## CuFeSe2 (P-42m)
optB88-vdW results
theoretical energy gap: 0.24 eV

## dhcp La (P63/mmc)
r²SCAN results
cohesive energy: 3.93 eV atom⁻¹
expt.: cohesive energy = 4.47 eV per atom (0 K)

## CeRh3 (Pm-3m)
vdW-DF3-opt2 results
magnetization M: 0.00 Bohr magnetons per atom

## B20 PtAl (P213)
r2SCAN+D3 results
formation energy from the elements: -1.12 eV atom⁻¹
expt.: formation enthalpy = -47.95 kcal/mol, or -1.04 eV/atom (298 K)

## orthorhombic ZnSb (Pbca)
HSEsol results
cell length a: 6.133 Å
cell length b: 7.686 Å
c: 8.073 Å
expt.: a = 6.162 Å (orthorhombic ZnSb, single crystal, 9 K, single-crystal XRD, on the paper's own axes)

## rhombohedral Sb2Te3 (R-3m)
OFR2 results
bulk elastic modulus: 22 GPa
expt.: bulk modulus = 36.1 GPa (alpha, rhombohedral, powder, equation of state from earlier experiments)

## fluorite-type AuGa2
revPBE+D3 results
average volume per atom: 18.7 Å3/atom
expt.: volume = 18.57 Å³/atom (diffraction)

## beta-SrCN2 (R-3m)
PBE results
cell length a: 4.003 Å
c: 15.158 Å
expt.: a = 3.973, c = 15.028 Å (293 K, diffraction)

## alpha-CsCl (Pm-3m)
PBE results
formation energy from the elements: -1.96 eV atom⁻¹
expt.: formation enthalpy = -443.04 kJ/mol (298 K)

## TbB4 (P4/mbm)
r2SCAN+D3 results
bulk elastic modulus: 190 GPa
expt.: bulk modulus = 176.1 GPa (powder, 295 K, diamond-cell XRD to 10 GPa)

## LiN3 (C2/m)
r2SCAN0 results
isotropic shear modulus: 18.8 GPa
tensile modulus (isotropic): 48.8 GPa
isotropic Poisson's ratio: 0.300
elastic constant C11: 76.3 GPa
elastic constant C12: 21.9 GPa
elastic constant C13: 15.9 GPa

## beta-PbO2 (P42/mnm)
vdW-DF-cx results
theoretical energy gap: 0.00 eV
expt.: optical gap = 1.7 eV (β)

## CuSiO3·H2O dioptase
vdW-DF2 results
elastic constant C33: 145 GPa
elastic constant C44: 37.4 GPa
elastic constant C66: 35.0 GPa

## paraelectric SbSI (Pnma)
OFR2 results
average volume per atom: 29.9 Å3/atom
expt.: volume = 29.49 Å³/atom (diffraction)

## 2H-SnS2 (P-3m1)
vdW-DF3-opt2 results
isotropic shear modulus: 22.5 GPa
tensile modulus (isotropic): 55.8 GPa
isotropic Poisson's ratio: 0.239
elastic constant C11: 122 GPa
elastic constant C12: 32.5 GPa
elastic constant C13: 14.7 GPa

## K2Mn(SO4)2·2H2O (P-1)
BEEF-vdW results
cell length a: 6.744 Å
cell length b: 7.514 Å
c: 10.870 Å
unit cell angle ∠(b, c): 73.57 degrees
beta: 73.56 degrees
unit cell angle ∠(a, b): 70.87 degrees

## Tl3PS4 (Pnma)
HSE06 results
average volume per atom: 29.0 Å3/atom
expt.: volume = 26.53 Å³/atom (diffraction)

## PbCu2O2 (C2/c)
LAK results
formation energy from the elements: -0.92 eV atom⁻¹

## alpha-Cr2O3
PBE results
remark: of the electrons alone, at long wavelengths
refractive index n: 3.14
double refraction: 0.121
expt.: refractive index = 2.551 (visible)

## chalcopyrite LiGaTe2
HSE06+D3 results
theoretical minimum direct band gap: 2.83 eV
expt.: band gap = 2.31 eV (chalcopyrite)

## LaOs4Sb12 (Im-3)
revPBE results
cell length a: 9.468 Å
expt.: a = 9.303 Å (filled skutterudite)

## body-centered cubic Mo
vdW-DF-cx results
elastic constant C33: 490 GPa
elastic constant C44: 107 GPa
elastic constant C66: 107 GPa
expt.: C44 = 108.9 GPa (298 K, ultrasonic pulse superposition)

## GdIn3 (Pm-3m)
revPBE+D3 results
remark: in its own antiferromagnetic order
magnetization M: 0.00 Bohr magnetons per atom

## KPb2Cl5 (P21/c)
PBEsol, harmonic, on the crystal relaxed again in that results
remark: it relaxed far from the starting structure
highest vibrational frequency at Γ including longitudinal-transverse optical splitting: 223 cm⁻¹